First-principles data

Within SCAN+rVV10, ZrPt₂S₄Se₂ in Cm (remark: doubtful: the cells may differ in a second way, such as a distortion that only some of them made, so their differences needn't come from the stated change) is found to have a hole mass (harmonic mean over directions) of 1.668 m_e.

ZrCo₂P₂ in P3̄m1 (+3% uniaxial deformation along [112̄0]) was studied in r2SCAN, where its mean transverse strain equals -0.891 %.

Within PBEsol, zinc selenide in P6₃/mmc is found to have a volume of 18.5 Å³/atom. Experiment gives ZnSe (F-43m) a volume of 22.55 Å³/atom (diffraction).

PtSe2 in Fd-3m (on the lattice of PtS2) was studied in AM05, where its computed smallest direct gap equals 0.397 eV.

Hg₃STe₂ in Imm2 was studied in BEEF-vdW (remark: without LO-TO splitting), where its highest zone-center phonon equals 212 cm-1.

Li2SiTe3 in Cc was studied in r2SCAN+D3(BJ)-ATM, where its mean electronic relative permittivity equals 5.972 and its long-wavelength refractive index (mean over directions) equals 2.444.

Within GAM, V₆WSi in Pm3̄ is found to have a volume of 13.4 Å³/atom.

InAl₅P₃Sb₃ in P3m1 was studied in HSE06, where its volume equals 25.5 Å³/atom.